Relaxed structures from a DFT study of Rh on Te's site in TeO2 (P41212)

They can include metastable forms and reference structures, such as a clean host or a free molecule. Learned potentials proposed many of the starting structures, and made any amorphous part.

A periodic cell (O32RhTe15, charge -4, atomic moments summing to 0.7 μB), relaxed in r2SCAN with forces of up to 0.16 eV/Å left:
48
Lattice="-9.6885 0 0 0 -9.6885 0 -4.8443 -4.8443 7.7035" pbc="T T T"
Te -9.646 -4.672 0
Te -4.714 -4.774 0.054
Rh -9.09 -8.945 0.186
O -7.917 -0.955 0.515
O -3.131 -5.988 0.596
O -3.036 -1.176 0.565
O -8.176 -5.896 0.665
O -4.165 -8.456 1.331
O -9.114 -3.452 1.343
O -4.202 -3.554 1.392
Te -7.817 -7.411 1.807
Te -7.463 -2.186 1.841
Te -2.505 -7.204 1.91
Te -2.5 -2.285 1.982
O -5.878 -5.651 2.139
O -9.4 -8.466 2.174
O -10.823 -5.591 2.37
O -6.111 -10.339 2.476
O -11.058 -10.433 2.608
O -3.751 -11.48 3.311
O -8.569 -11.421 3.3
O -3.558 -6.637 3.351
O -8.403 -6.412 3.439
Te -5.052 -4.955 3.647
Te -9.783 -4.985 3.834
Te -4.961 -9.818 3.859
O -6.594 -3.638 3.89
Te -9.848 -9.913 3.99
O -11.483 -3.683 4.187
O -6.627 -8.646 4.415
O -11.479 -8.527 4.402
O -5.697 -6.135 5.003
O -10.436 -6.071 5.238
O -10.459 -11.047 5.335
O -5.385 -10.978 5.269
Te -7.149 -7.362 5.712
Te -12.185 -12.552 5.766
Te -6.771 -12.506 5.828
Te -12.052 -7.387 5.773
O -13.378 -4.359 5.931
O -13.322 -9.016 6.293
O -8.375 -4.361 6.282
O -8.411 -8.99 6.395
O -10.881 -13.089 7.052
O -5.981 -7.817 7.102
O -10.923 -7.941 7.167
O -5.76 -12.452 7.54
Te -9.533 -14.512 7.678

A periodic cell (O32RhTe15, charge -5), relaxed in r2SCAN with forces of up to 0.24 eV/Å left:
48
Lattice="-9.6885 0 0 0 -9.6885 0 -4.8443 -4.8443 7.7035" pbc="T T T"
O -1.296 -7.743 0.003
Te -9.66 -4.788 0.134
O -8.08 -1.286 0.416
O -8.328 -6.196 0.635
O -3.11 -6.056 0.554
O -3.201 -1.363 0.62
O -4.173 -8.506 1.316
O -4.236 -3.737 1.497
O -9.005 -3.754 1.575
Te -2.436 -7.321 1.771
Te -7.436 -2.327 1.786
O -9.211 -8.514 2.057
Te -7.696 -7.434 2.075
Te -2.489 -2.415 2.122
O -6.02 -10.473 2.276
O -5.958 -5.823 2.333
O -10.804 -5.642 2.373
O -10.984 -10.507 2.575
O -3.548 -6.621 3.247
O -8.47 -11.411 3.27
O -3.689 -11.538 3.403
O -8.378 -6.435 3.562
Te -4.83 -5.061 3.57
Te -5.258 -9.704 3.834
Te -9.723 -9.89 3.887
Te -9.779 -5.037 3.858
O -6.727 -8.567 4.005
O -6.583 -3.749 3.973
O -11.404 -3.541 4.221
O -11.504 -8.662 4.479
O -5.675 -10.959 5.239
O -10.578 -6.079 5.207
O -5.184 -6.106 5.2
O -10.184 -11.064 5.298
Te -6.877 -12.617 5.725
Te -12.065 -12.198 5.694
Te -12.092 -7.49 5.815
O -13.172 -3.939 6.132
O -8.642 -4.446 6.271
O -8.373 -8.941 6.447
O -13.32 -9.084 6.46
Te -6.963 -6.487 6.525
Rh -5.373 -4.617 6.675
O -10.857 -12.782 7.142
O -10.894 -7.964 7.186
O -5.875 -7.693 7.49
Te -9.856 -14.371 7.675
Te -9.514 -9.643 7.67

A periodic cell (O32RhTe15, charge +3, atomic moments summing to 1.8 μB), relaxed in r2SCAN with forces of up to 0.18 eV/Å left:
48
Lattice="-9.6885 0 0 0 -9.6885 0 -4.8443 -4.8443 7.7035" pbc="T T T"
O -3.076 -5.778 0.436
O -2.977 -1.025 0.443
O -1.597 -8.107 0.613
O -7.966 -6.054 0.554
Rh -9.733 -9.382 0.735
O -8.202 -1.015 0.738
O -4.119 -8.25 1.322
O -8.952 -3.574 1.428
O -4.202 -3.404 1.373
Te -2.626 -7.015 1.722
Te -7.368 -2.25 1.832
Te -2.591 -2.275 1.8
Te -7.297 -7.076 1.978
O -9.053 -8.301 2.099
O -10.576 -10.336 2.342
O -6.019 -10.333 2.309
O -10.806 -5.876 2.325
O -5.871 -5.551 2.349
O -3.498 -11.273 3.289
O -3.495 -6.683 3.338
O -8.227 -6.372 3.482
O -8.189 -11.582 3.649
Te -4.976 -9.791 3.768
Te -9.836 -5.113 3.834
Te -4.927 -5.019 3.889
Te -9.819 -9.639 3.963
O -11.451 -8.602 4.291
O -6.553 -3.845 4.276
O -6.636 -8.629 4.373
O -11.584 -3.911 4.453
O -5.551 -11.084 5.05
O -10.42 -11.05 5.16
O -10.303 -6.303 5.195
O -5.395 -6.276 5.188
Te -7.242 -12.135 5.301
Te -11.908 -12.223 5.679
Te -12.023 -7.416 5.719
Te -7.052 -7.388 5.743
O -8.508 -4.116 6.07
O -13.25 -9.034 6.231
O -8.589 -8.922 6.221
O -14.014 -13.611 6.891
O -10.924 -12.848 7.157
O -6.021 -8.003 7.206
O -10.979 -7.877 7.221
Te -9.477 -14.32 7.596
Te -14.35 -9.535 7.7
Te -9.616 -9.438 7.698

A periodic cell (O32RhTe15, charge -4, atomic moments summing to 0.9 μB), relaxed in r2SCAN with forces of up to 0.20 eV/Å left:
48
Lattice="-9.6885 0 0 0 -9.6885 0 -4.8443 -4.8443 7.7035" pbc="T T T"
O -1.324 -7.801 0.021
Te -9.595 -4.841 0.133
O -8.051 -1.287 0.417
O -8.344 -6.269 0.647
O -3.106 -6.046 0.588
O -3.124 -1.341 0.561
O -4.211 -8.484 1.323
O -4.237 -3.703 1.511
O -8.988 -3.778 1.567
Te -2.495 -7.291 1.849
Te -7.431 -2.321 1.797
O -9.18 -8.564 2.11
Te -7.672 -7.464 2.127
Te -2.467 -2.386 2.082
O -6.033 -10.45 2.299
O -5.99 -5.763 2.331
O -10.812 -5.686 2.398
O -10.97 -10.48 2.528
O -8.486 -11.42 3.275
O -3.598 -6.6 3.298
O -3.655 -11.512 3.377
O -8.378 -6.454 3.588
Te -4.87 -5 3.565
Te -5.232 -9.694 3.834
Te -9.741 -9.897 3.874
Te -9.788 -5.046 3.868
O -6.685 -8.527 4.039
O -6.634 -3.731 4.021
O -11.447 -3.607 4.193
O -11.487 -8.618 4.454
O -5.661 -10.957 5.235
O -5.239 -6.046 5.229
O -10.284 -11.102 5.263
O -10.549 -6.067 5.258
Te -6.95 -12.525 5.714
Te -12.086 -12.257 5.658
Te -12.072 -7.492 5.835
O -13.273 -4.019 6.021
O -8.594 -4.375 6.267
Te -6.93 -6.594 6.405
O -13.237 -9.145 6.475
O -8.308 -8.891 6.487
Rh -5.404 -4.52 6.724
O -10.942 -12.899 7.114
O -10.854 -7.96 7.193
O -5.797 -7.678 7.391
Te -9.805 -14.398 7.664
Te -9.494 -9.598 7.674

A periodic cell (O32RhTe15, charge -1), relaxed in r2SCAN with forces of up to 0.29 eV/Å left:
48
Lattice="-9.6885 0 0 0 -9.6885 0 -4.8443 -4.8443 7.7035" pbc="T T T"
O -8.065 -1.27 0.317
O -7.985 -6.092 0.503
O -3.127 -6.041 0.528
O -3.119 -1.23 0.466
O -8.968 -8.592 1.417
O -4.12 -8.473 1.43
O -8.948 -3.685 1.441
O -4.173 -3.607 1.419
Te -7.484 -2.223 1.829
Te -7.557 -7.301 1.91
Te -2.569 -2.276 1.942
Te -2.57 -7.126 1.971
O -11.053 -10.324 2.411
O -11.008 -5.466 2.445
O -6.219 -10.234 2.473
O -6.196 -5.628 2.705
O -8.64 -11.44 3.24
O -3.771 -11.448 3.299
O -8.718 -6.736 3.296
O -3.696 -6.617 3.389
Te -9.853 -9.802 3.783
Te -4.995 -9.79 3.831
Te -9.811 -5.01 3.824
Te -4.998 -4.94 3.939
O -11.435 -8.483 4.342
O -11.324 -3.572 4.297
O -6.453 -8.361 4.443
O -6.578 -3.627 4.358
O -10.322 -10.863 5.253
O -5.524 -10.886 5.265
O -10.398 -6.042 5.284
O -5.401 -5.869 5.607
Te -11.975 -12.295 5.782
Te -7.07 -12.263 5.835
Te -11.987 -7.387 5.775
Te -7.058 -7.326 5.889
O -13.096 -4.227 6.075
O -13.243 -9.02 6.309
O -8.345 -8.935 6.33
O -8.385 -4.176 6.303
O -10.79 -12.787 7.186
O -5.902 -12.839 7.169
O -10.821 -7.943 7.153
O -5.968 -7.944 7.286
Rh -14.322 -14.394 7.493
Te -9.548 -14.383 7.691
Te -14.368 -9.599 7.702
Te -9.532 -9.525 7.674

A periodic cell (O32RhTe15, charge +1, atomic moments summing to 1.8 μB), relaxed in r2SCAN with forces of up to 0.30 eV/Å left:
48
Lattice="-9.6885 0 0 0 -9.6885 0 -4.8443 -4.8443 7.7035" pbc="T T T"
Te -4.713 -9.537 0.004
Te -9.538 -4.713 0.003
Te -4.681 -4.678 0.003
O -8.194 -1.221 0.403
O -7.897 -5.966 0.531
O -3.121 -6.016 0.536
O -3.149 -1.191 0.451
O -8.924 -8.495 1.417
O -4.167 -8.442 1.436
O -9.015 -3.605 1.439
O -4.144 -3.563 1.426
Te -2.554 -2.268 1.885
Te -7.493 -2.241 1.866
Te -7.365 -7.076 1.953
Te -2.587 -7.119 1.97
O -10.866 -10.278 2.219
O -6.162 -10.341 2.442
O -10.999 -5.5 2.456
O -6.11 -5.57 2.573
O -8.566 -11.427 3.32
O -3.619 -11.379 3.323
O -8.59 -6.639 3.305
O -3.713 -6.621 3.409
Te -9.832 -9.786 3.733
Te -5.004 -9.847 3.853
Te -9.844 -5.001 3.852
Te -4.954 -4.992 3.964
O -11.461 -8.554 4.311
O -6.522 -8.443 4.39
O -11.444 -3.697 4.385
O -6.589 -3.709 4.374
O -10.365 -10.928 5.157
O -5.507 -10.997 5.272
O -10.356 -6.139 5.257
O -5.429 -5.976 5.527
Te -11.887 -12.159 5.737
Te -11.966 -7.429 5.746
Te -7.097 -12.327 5.829
Te -7.115 -7.396 5.836
O -13.267 -4.122 6.234
O -13.287 -9.009 6.276
O -8.402 -8.977 6.29
O -8.437 -4.173 6.278
O -10.812 -12.739 7.172
O -10.857 -7.961 7.175
O -6.022 -13.004 7.274
O -6.031 -7.99 7.262
Rh -14.306 -14.32 7.645

A periodic cell (O32RhTe15, charge -2, atomic moments summing to 0.9 μB), relaxed in r2SCAN with forces of up to 0.31 eV/Å left:
48
Lattice="-9.6885 0 0 0 -9.6885 0 -4.8443 -4.8443 7.7035" pbc="T T T"
Te -9.605 -4.717 0.003
Te -4.713 -4.707 0.002
O -7.942 -1.123 0.444
O -3.106 -6.03 0.528
O -3.084 -1.139 0.529
O -8.169 -6.094 0.605
O -4.209 -8.423 1.399
O -9.037 -3.58 1.4
O -4.159 -3.574 1.39
O -9.195 -8.43 1.828
Te -2.552 -7.194 1.904
Te -7.478 -2.221 1.869
Te -2.519 -2.243 1.943
Te -7.639 -7.297 1.972
O -6.135 -10.327 2.444
O -10.851 -5.608 2.406
O -6.083 -5.552 2.39
O -11.038 -10.354 2.511
O -3.734 -11.454 3.315
O -8.58 -11.434 3.321
O -3.627 -6.608 3.331
O -8.448 -6.545 3.523
Te -4.988 -9.821 3.841
Te -9.816 -4.975 3.847
Te -4.991 -5.006 3.788
Te -9.862 -9.847 3.913
O -11.387 -3.592 4.17
O -6.622 -8.57 4.383
O -11.456 -8.466 4.381
O -6.579 -3.72 4.394
O -5.49 -10.963 5.246
O -5.516 -6.184 5.188
O -10.429 -10.943 5.307
O -10.443 -6 5.296
Te -12.119 -12.477 5.734
Te -7.052 -12.296 5.836
Te -12.037 -7.387 5.806
Te -7.088 -7.354 5.761
O -13.191 -4.386 5.906
O -13.261 -9.048 6.327
O -8.418 -8.999 6.324
O -8.395 -4.182 6.323
O -10.899 -12.959 7.107
O -5.917 -12.753 7.245
O -10.873 -7.939 7.186
O -5.981 -7.917 7.173
Te -9.558 -14.433 7.695
Rh -14.138 -14.145 7.693

A periodic cell (O32RhTe15, atomic moments summing to 0.9 μB), relaxed in r2SCAN with forces of up to 0.21 eV/Å left:
48
Lattice="-9.6885 0 0 0 -9.6885 0 -4.8443 -4.8443 7.7035" pbc="T T T"
Te -9.535 -4.742 0.009
Te -4.678 -4.676 0.005
O -8.227 -1.276 0.393
O -7.958 -6.052 0.502
O -3.118 -6.008 0.545
O -3.137 -1.195 0.459
O -4.14 -8.445 1.427
O -4.167 -3.564 1.429
O -8.984 -8.513 1.462
O -8.982 -3.671 1.468
Te -7.475 -7.23 1.909
Te -2.561 -2.272 1.901
Te -7.512 -2.232 1.858
Te -2.57 -7.119 1.97
O -10.937 -10.309 2.299
O -6.173 -10.307 2.446
O -10.988 -5.494 2.456
O -6.136 -5.578 2.591
O -8.588 -11.428 3.315
O -3.667 -11.402 3.317
O -8.615 -6.681 3.314
O -3.698 -6.611 3.399
Te -9.828 -9.782 3.737
Te -5.001 -9.822 3.844
Te -9.807 -5.021 3.843
Te -4.975 -4.968 3.921
O -11.461 -8.534 4.328
O -6.511 -8.44 4.422
O -11.383 -3.652 4.355
O -6.597 -3.663 4.354
O -10.35 -10.899 5.191
O -5.508 -10.96 5.264
O -10.367 -6.116 5.268
O -5.428 -5.941 5.522
Te -11.892 -12.181 5.744
Te -7.081 -12.299 5.828
Te -11.981 -7.416 5.761
Te -7.088 -7.374 5.859
O -13.196 -4.147 6.179
O -13.272 -9.013 6.3
O -8.389 -8.963 6.311
O -8.405 -4.181 6.283
O -5.948 -12.88 7.235
O -10.785 -12.735 7.17
O -10.854 -7.956 7.175
O -6.004 -7.957 7.281
Rh -14.306 -14.33 7.555
Te -9.542 -14.374 7.7

A periodic cell (O32RhTe15, atomic moments summing to 1 μB), relaxed in r2SCAN with forces of up to 0.22 eV/Å left:
48
Lattice="-9.6885 0 0 0 -9.6885 0 -4.8443 -4.8443 7.7035" pbc="T T T"
Te -4.697 -9.554 0.002
Rh -9.336 -9.334 0.014
Te -9.556 -4.69 0.009
Te -4.694 -4.692 0.006
O -3.088 -6.002 0.511
O -3.138 -1.173 0.508
O -7.966 -1.069 0.462
O -7.992 -6.039 0.572
O -4.171 -8.401 1.402
O -4.153 -3.585 1.427
O -9.011 -3.547 1.404
O -9.061 -8.471 1.587
Te -2.564 -7.137 1.923
Te -2.555 -2.267 1.925
Te -7.448 -2.203 1.871
Te -7.367 -7.094 1.995
O -10.995 -10.33 2.417
O -6.113 -10.327 2.445
O -10.916 -5.534 2.434
O -6.111 -5.519 2.479
O -8.563 -11.398 3.309
O -3.688 -11.437 3.342
O -3.679 -6.595 3.338
O -8.5 -6.591 3.413
Te -9.847 -9.816 3.817
Te -4.981 -9.824 3.86
Te -9.826 -4.978 3.859
Te -4.97 -4.998 3.904
O -11.444 -3.662 4.305
O -11.442 -8.522 4.378
O -6.596 -8.531 4.375
O -6.555 -3.72 4.407
O -10.371 -10.96 5.236
O -5.484 -10.958 5.274
O -5.489 -6.154 5.295
O -10.377 -6.075 5.28
Te -11.952 -12.219 5.722
Te -7.052 -12.292 5.844
Te -11.981 -7.405 5.792
Te -7.117 -7.397 5.79
O -13.324 -4.215 6.132
O -13.25 -9.009 6.312
O -8.434 -8.997 6.286
O -8.402 -4.163 6.308
O -10.891 -12.837 7.146
O -6.022 -7.981 7.207
O -10.849 -7.932 7.205
O -5.927 -12.822 7.253

A periodic cell (O64RhTe31, charge -1), relaxed in r2SCAN:
96
Lattice="0 9.6885 -7.7035 9.6885 0 -7.7035 -9.6885 0 -7.7035" pbc="T T T"
O -1.189 9.08 -20.914
O 1.123 7.975 -19.819
Te -0.141 9.575 -19.396
O -0.755 8.437 -18.012
O 4.136 8.423 -17.862
Te -2.271 7.137 -17.364
Te 2.558 7.116 -17.336
O -3.554 5.519 -16.804
O 1.291 5.498 -16.798
O -1.102 6.652 -15.969
O 3.699 6.604 -15.924
Te -4.694 4.995 -15.408
Te 0.135 4.986 -15.407
O -8.055 8.491 -14.994
O 6.568 8.5 -14.97
O 1.662 3.626 -14.916
O -3.094 3.682 -14.893
O 1.713 8.523 -14.837
O -3.039 8.585 -14.84
O -4.171 6.129 -14.008
O 0.673 6.086 -13.97
O 5.542 6.127 -13.998
O 0.668 1.232 -13.891
Te -7.475 7.444 -13.563
Te 2.181 2.446 -13.526
Te -2.552 2.551 -13.485
Te 7.147 7.435 -13.525
Te -2.556 7.417 -13.443
Te 2.262 7.395 -13.434
O -6.136 4.153 -12.96
O 3.584 4.197 -12.987
O -6.141 9.04 -13.006
O 3.576 8.997 -12.962
O -1.28 4.182 -12.949
O -1.26 8.931 -12.789
O -3.702 3.091 -12.091
O 1.14 3.059 -12.061
O 6.001 3.075 -12.057
O -3.736 7.919 -12.063
O 6.076 8.038 -12.099
O 1.172 7.902 -11.977
Te -0.11 4.679 -11.56
Te 4.683 4.693 -11.577
Te -5.011 9.539 -11.58
Te 4.679 9.579 -11.551
Te -4.998 4.685 -11.538
Te 9.538 4.681 -11.531
Te -0.113 9.554 -11.415
O 3.081 1.145 -11.052
O -6.619 1.158 -11.057
O -1.787 1.178 -11.13
O -6.613 6.006 -11.055
O 3.093 5.994 -11.021
O 7.924 5.964 -11.046
O -1.64 6.091 -11.006
O 4.175 8.421 -10.156
O -5.49 3.594 -10.119
O -0.695 3.584 -10.145
O 4.15 3.559 -10.15
O 9.036 3.555 -10.103
O -0.606 8.519 -9.883
Te -2.293 2.266 -9.672
Te -7.235 2.191 -9.587
Te 2.572 2.281 -9.64
Te 2.551 7.139 -9.623
Te -2.252 7.15 -9.576
Te 7.443 2.219 -9.55
O 6.068 0.651 -9.156
O 1.29 0.637 -9.105
O -3.596 0.673 -9.135
O -3.556 5.546 -9.11
O 1.24 5.535 -9.097
O -1.161 1.719 -8.272
O -6.056 1.669 -8.198
O 3.692 1.751 -8.216
O 3.687 6.596 -8.219
O 8.501 1.636 -8.128
O -1.184 6.572 -8.135
Rh -9.539 0.146 -7.716
Te -4.702 0.137 -7.703
Te 0.144 0.144 -7.704
Te 4.967 0.13 -7.719
Te -4.694 4.994 -7.704
Te 0.13 4.965 -7.689
O -3.087 3.696 -7.188
O 1.748 3.688 -7.192
O 5.537 1.237 -6.307
O -4.191 1.29 -6.309
O 0.638 1.287 -6.3
O 0.652 6.062 -6.248
Te -2.574 2.56 -5.773
Te 2.278 2.571 -5.766
O -1.272 4.141 -5.245
O 1.139 3.081 -4.357
O -1.713 1.133 -3.296
O 1.251 0.664 -1.529

A periodic cell (O64RhTe31, charge +1, atomic moments summing to 1.9 μB), relaxed in r2SCAN with forces of up to 0.10 eV/Å left:
96
Lattice="0 9.6885 -7.7035 9.6885 0 -7.7035 -9.6885 0 -7.7035" pbc="T T T"
O -1.345 9.059 -20.752
O 1.047 7.94 -19.849
Te -0.19 9.562 -19.346
O -1.746 6.009 -18.754
O -0.713 8.463 -17.901
O 4.104 8.463 -17.861
Te -2.272 7.132 -17.342
Te 2.557 7.131 -17.342
O -3.556 5.521 -16.83
O 1.29 5.503 -16.812
O -1.12 6.624 -15.936
O 3.707 6.608 -15.942
Te -4.702 4.978 -15.442
Te 0.131 5.011 -15.412
Te 5.001 5.006 -15.41
O -8.254 8.337 -15.091
O 1.703 3.645 -14.93
O -3.095 3.66 -14.919
O 1.721 8.526 -14.87
O 6.562 8.455 -14.938
O -3.086 8.551 -14.839
O 0.775 1.044 -14.107
O -4.176 6.079 -14.002
O 0.682 6.098 -13.974
O 5.503 6.092 -13.969
Te -7.541 7.435 -13.578
Te 2.213 2.525 -13.515
Te -2.574 2.585 -13.464
Te 7.128 7.403 -13.475
Te -2.607 7.386 -13.429
Te 2.254 7.428 -13.437
O -6.152 4.19 -12.978
O 3.547 9.044 -12.957
O -6.213 9.059 -13.022
O 3.507 4.085 -12.941
O -1.376 4.269 -12.921
O -1.316 8.925 -12.733
O 0.995 3.005 -12.168
O -3.749 3.115 -12.091
O 5.979 3.071 -12.053
O -3.814 7.878 -12.075
O 5.975 7.925 -12.07
O 1.14 7.945 -11.992
Te -0.151 4.71 -11.562
Te 4.677 4.667 -11.567
Te -4.992 4.774 -11.631
Te -5.053 9.539 -11.611
Te 4.722 9.544 -11.57
Te 9.534 4.695 -11.544
Te -0.117 9.58 -11.453
O -1.764 1.195 -11.089
O 3.085 1.206 -11.078
O -6.498 1.281 -11.081
O -6.603 6.023 -11.077
O 3.099 5.987 -11.051
O -1.588 6.176 -10.972
O -0.715 3.618 -10.137
O 4.175 3.589 -10.107
O 9.013 3.581 -10.109
O -5.467 3.681 -10.127
O 4.129 8.466 -10.147
O -0.55 8.701 -9.776
Te -6.982 2.428 -9.677
Te 7.451 2.238 -9.592
Te -2.278 2.276 -9.634
Te 2.566 2.28 -9.619
Te 2.555 7.109 -9.636
Te -2.264 7.148 -9.507
O -8.265 0.636 -9.26
O -3.532 0.644 -9.118
O 6.15 0.647 -9.123
O 1.291 0.664 -9.104
O 1.265 5.51 -9.098
O -3.531 5.578 -9.106
O 8.641 1.624 -8.238
O 3.712 1.745 -8.224
O -5.949 1.792 -8.242
O -1.131 1.756 -8.235
O 3.706 6.595 -8.234
O -1.15 6.578 -8.111
Rh -9.421 0.165 -7.978
Te -4.67 0.138 -7.707
Te 0.145 0.146 -7.705
Te 4.999 0.137 -7.72
Te 0.142 4.934 -7.701
O 1.732 3.632 -7.221
O -3.107 3.692 -7.192
O 0.653 1.25 -6.263
O 5.564 1.231 -6.293
O -4.176 1.273 -6.294
O 0.686 5.988 -6.228
Te 2.26 2.538 -5.778
Te -2.575 2.567 -5.77
O -1.293 4.16 -5.244
O 1.145 3.087 -4.362
O -1.716 1.198 -3.363

A periodic cell (O64RhTe31, charge +3, atomic moments summing to 1.8 μB), relaxed in r2SCAN with forces of up to 0.11 eV/Å left:
96
Lattice="0 9.6885 -7.7035 9.6885 0 -7.7035 -9.6885 0 -7.7035" pbc="T T T"
O -0.948 9.09 -20.806
O 1.236 7.932 -19.653
Te -0.02 9.566 -19.174
O -0.683 8.339 -17.898
O 4.141 8.302 -17.865
Te -2.257 7.094 -17.391
Te 2.551 7.065 -17.323
O 1.295 5.39 -16.833
O -3.733 5.567 -16.849
O -1.172 6.491 -15.974
O 3.649 6.547 -15.886
Te 0.153 4.936 -15.402
Te -4.793 5.053 -15.381
Te 4.97 4.981 -15.344
O 6.708 8.621 -14.955
O -3.089 3.869 -14.897
O 1.753 8.54 -14.884
O -3.039 8.566 -14.897
O -1.534 1.662 -14.779
O 1.733 3.624 -14.782
O -8.214 8.639 -14.798
Rh -0.037 0.295 -14.718
O 0.655 6.108 -14.021
O -4.248 6.21 -13.992
O 5.533 6.239 -14.03
Te -2.612 2.642 -13.609
Te 7.118 7.399 -13.584
Te -2.571 7.377 -13.505
Te 2.291 7.386 -13.501
Te -7.487 7.482 -13.507
O 0.799 1.266 -13.371
Te 2.422 2.608 -13.357
O -1.097 3.795 -13.02
O -6.008 4.107 -12.978
O -1.181 8.932 -13.005
O -6.101 9.011 -12.989
O 3.59 8.973 -12.975
O 3.78 4.189 -12.94
O -3.637 7.929 -12.054
O 6.138 8.079 -12.125
O -3.499 3.035 -12.027
O 1.201 7.891 -12.042
O 1.429 3.242 -11.876
O 6.322 2.976 -11.84
Te -0.146 4.597 -11.533
Te -5.033 4.721 -11.518
Te -0.134 9.402 -11.519
Te -5.004 9.483 -11.531
Te 4.678 9.486 -11.527
Te 4.625 4.862 -11.396
O -1.716 1.075 -11.097
O 7.891 5.907 -11.085
O 3.114 1.113 -10.964
O -1.829 5.795 -11.047
O -6.589 5.882 -11.024
O 3.004 5.922 -10.988
O 8.899 3.466 -10.291
O -5.532 3.431 -10.175
O -0.694 8.199 -10.195
O 4.214 8.233 -10.204
Te 7.194 2.414 -10.122
O -0.606 3.441 -10.137
O 4.226 3.549 -10.118
Te -2.272 2.212 -9.686
Te -2.304 7.025 -9.684
Te -7.061 2.308 -9.62
Te 2.567 2.259 -9.571
Te 2.488 7.156 -9.604
O -3.622 0.652 -9.156
O 6.052 0.707 -9.206
O 1.26 0.683 -9.061
O -3.671 5.417 -9.125
O 1.195 5.579 -9.122
O -9.21 0.883 -8.588
O -6.081 1.663 -8.166
O -1.227 1.697 -8.191
O -1.273 6.498 -8.186
O 3.564 6.643 -8.161
O 3.692 1.737 -8.135
Te -4.64 0.118 -7.666
Te 5.056 0.192 -7.724
Te 0.104 4.989 -7.681
Te 0.146 0.116 -7.648
O 1.753 3.702 -7.156
O -3.112 3.739 -7.038
O -4.096 1.302 -6.281
O 5.612 1.358 -6.267
O 0.609 6.116 -6.254
O 0.65 1.276 -6.241
Te -2.423 2.487 -5.852
Te 2.262 2.536 -5.781
O -1.154 4.119 -5.355
O 1.237 3.129 -4.307
Te -0.121 4.696 -3.897
O -1.797 1.002 -3.384
O 2.952 0.946 -3.159

A periodic cell (O64RhTe31, charge -3), relaxed in r2SCAN:
96
Lattice="0 9.6885 -7.7035 9.6885 0 -7.7035 -9.6885 0 -7.7035" pbc="T T T"
O -1.408 8.951 -20.559
O 1.132 8.026 -19.859
Te -0.181 9.576 -19.296
Te 4.715 9.584 -19.231
O -1.69 6 -18.739
O -0.726 8.415 -17.835
O 4.18 8.438 -17.836
Te -2.259 7.161 -17.353
Te 2.534 7.132 -17.329
O -3.533 5.48 -16.796
O 1.245 5.547 -16.792
O 3.663 6.577 -15.93
O -1.163 6.659 -15.907
O -0.968 1.868 -15.85
Rh 0.644 0.643 -15.393
Te -4.692 4.994 -15.411
Te 0.081 4.998 -15.403
O -7.83 8.707 -14.96
O -3.024 8.533 -14.898
O 1.734 8.497 -14.881
O -3.122 3.667 -14.844
O 1.547 3.703 -14.805
O 6.536 8.522 -14.839
O 0.611 6.13 -13.983
O 5.496 6.078 -14.024
O -4.198 6.151 -14.024
Te 1.887 2.273 -13.592
Te -7.41 7.543 -13.578
O 0.261 1.227 -13.453
Te 2.276 7.344 -13.491
Te -2.523 7.424 -13.461
Te 7.104 7.378 -13.457
Te -2.575 2.535 -13.441
O -1.23 4.086 -12.981
O 3.684 4.103 -13.041
O -6.118 4.155 -12.952
O 3.589 8.943 -13.005
O -1.263 8.961 -12.959
O -6.083 9.082 -12.957
O -3.684 7.99 -12.077
O 6.073 3.042 -12.038
O -3.676 3.115 -12.021
O 1.209 3.204 -11.982
O 5.937 7.804 -12.046
O 1.202 7.88 -12.046
Te -0.121 4.647 -11.553
Te 4.712 4.665 -11.638
Te 4.682 9.534 -11.585
Te -5.016 4.705 -11.491
Te -0.104 9.501 -11.505
O -6.46 1.217 -11.18
O -1.799 1.198 -11.068
O -1.863 5.947 -11.072
O 3.117 6.007 -11.095
O -6.64 6.059 -11.074
O 3.084 1.137 -11.04
O 4.154 3.555 -10.182
O 9.097 3.6 -10.163
O -0.709 8.292 -10.216
O -0.73 3.577 -10.119
O -5.59 3.66 -10.098
O 4.095 8.461 -10.144
Te 2.598 2.314 -9.651
Te -2.303 7.094 -9.659
Te 2.541 7.111 -9.678
Te -7.341 1.938 -9.602
Te -2.326 2.279 -9.626
Te 7.556 2.278 -9.532
O 1.264 5.448 -9.176
O -3.544 0.61 -9.133
O 1.292 0.663 -9.086
O -3.616 5.489 -9.1
O 6.195 0.696 -9.016
O -5.982 1.553 -8.329
O -1.174 6.521 -8.264
O 3.675 6.57 -8.273
O -1.182 1.736 -8.23
O 3.725 1.768 -8.243
Te -4.682 0.083 -7.72
Te 0.149 0.144 -7.702
Te 4.994 0.139 -7.683
Te -4.751 4.931 -7.702
Te 0.142 4.987 -7.733
O -3.101 3.667 -7.18
O 1.775 3.717 -7.184
O 0.697 6.18 -6.391
O -4.146 1.254 -6.331
O 0.672 1.287 -6.314
O 5.441 1.26 -6.236
Te -2.552 2.527 -5.787
Te 2.323 2.59 -5.778
O -1.238 4.168 -5.28
O 1.165 3.085 -4.375
Te -0.097 4.715 -3.886
O -1.649 1.126 -3.249
O 1.282 0.324 -1.913
